First-principles data

- wurtzite GaP in P63mc, +1.5% uniaxial strain along [1-100]: GW (G0W0 from PBE) calculated band-gap energy 2.0 eV; vs experiment: GaP (P63mc): band gap 2.19 eV (nanostructure, film, 10 K, photoluminescence excitation)
- tetragonal rutile tin dioxide, relaxed from the rutile structure: HSE calculated band-gap energy 2.0 eV; vs experiment: band gap 3.6 eV (tetragonal)
- 1T-SSeSn: GW (G0W0 from PBEsol) calculated band-gap energy 1.3 eV; vs experiment: SSeSn (alloy, P-3m1): band gap 1.59 eV (nanostructure, diffuse reflectance)
- Al$_2$GaO$_6$Sc in R3: mBJ calculated band-gap energy 6.1 eV
- CaHf$_2$O$_6$Sr in P4/mmm, at a pressure of 12 GPa: HSE06@PBE calculated band-gap energy 5.7 eV
- C$_2$Nb$_3$ in P6$_3$/mmc, lattice fixed to that of Zr$_3$C$_2$: LDA calculated band-gap energy 0.0 eV
- hexagonal tungsten mononitride in P$\bar{6}$m2, biaxial ε$_∥$ = +0.8%, (0001) plane: GGA-PBEsol calculated band-gap energy 0.0 eV
- t-hafnia: PBE0 calculated band-gap energy 7.1 eV; vs experiment: HfO2 (phase not stated): band gap 5.68 eV
- Ge$_2$Hg$_3$K$_2$S$_8$ in C2, uniaxial [100] strain of +3%, laterally clamped: LDA calculated band-gap energy 1.4 eV; vs experiment: unstrained Ge2Hg3K2S8 (C2): optical gap 2.7 eV (at an unstated temperature)
- CSi$_3$ in R3m, biaxial ε$_∥$ = -1.2%, (0001) plane: GFN1-xTB (tight binding) calculated band-gap energy 0.0 eV
- Si$_{11}$Sn in P$\bar{4}$m2: HSE calculated band-gap energy 0.9 eV
- Bi$_8$PSe$_3$ in P3m1: r2SCAN+D3(BJ) calculated band-gap energy 0.0 eV
- Ge$_3$O$_8$Zn$_5$ in Cm: PBE0@PBE calculated band-gap energy 1.8 eV
- AlGa$_2$InO$_6$ in R3: PBE0@PBE calculated band-gap energy 5.0 eV
- Al$_2$PSb in R3m, biaxial ε$_∥$ = +0.5%, (0001) plane: LDA calculated band-gap energy 0.2 eV
- beta-K2SO4-type barium orthosilicate: PBE0@PBE calculated band-gap energy 7.4 eV
- HfN$_2$Ta in P$\bar{6}$m2, lattice fixed to that of HfMoN$_2$: r2SCAN+rVV10 calculated band-gap energy 0.0 eV
- N$_5$Sc$_4$Y in I4/mmm: r²SCAN calculated band-gap energy 0.3 eV
- AlGaN$_2$O$_8$ in C2: GW (G0W0 from PBE) calculated band-gap energy 7.0 eV
- LiAgIn2Se4 in I-4: HSE06@PBE calculated band-gap energy 1.7 eV
- FeTeSe in Pmn21: GW (G0W0 from PBE) calculated band-gap energy 0.6 eV
- MoO$_6$W in P2$_1$/m: HSE06@PBE calculated band-gap energy 1.8 eV
- rutile titanium dioxide in P4$_2$/mnm: GW (G0W0 from PBE) calculated band-gap energy 3.1 eV; vs experiment: band gap 3.0 eV (rutile, direct)
- bismuth telluride (Bi$_2$Te$_3$), two-dimensional (2D) nanosheet: HSE calculated band-gap energy 1.5 eV
- magnesium oxide (MgO) in P6$_3$/mmc: PBE0@PBE calculated band-gap energy 4.7 eV; vs experiment: MgO (phase not stated): band gap 7.8 eV (bulk value, approximate)
- Ge$_2$STe in Cm: HSE06@PBE calculated band-gap energy 0.8 eV
- cubic perovskite KZnF3 in Pm-3m: GW (G0W0 from PBE) calculated band-gap energy 7.0 eV
- B$_2$Fe$_3$Ni in Fmm2, sheared by +3.38% between the [001] and [100] axes: AM05 calculated band-gap energy 0.0 eV
- AlGaInSb$_3$ in P1, Cm ordered phase, 71% dissimilar pairs: GGA-PBEsol calculated band-gap energy 0.3 eV
- AsCd$_2$RbSe in I$\bar{4}$m2: GGA-PBE calculated band-gap energy 0.0 eV
- BiCa$_3$N in Pm$\bar{3}$m, lattice fixed to that of Sr$_3$NBi: HSEsol calculated band-gap energy 0.6 eV
- Na2Li2TeSe in R3m: GW (G0W0 from PBE) calculated band-gap energy 3.6 eV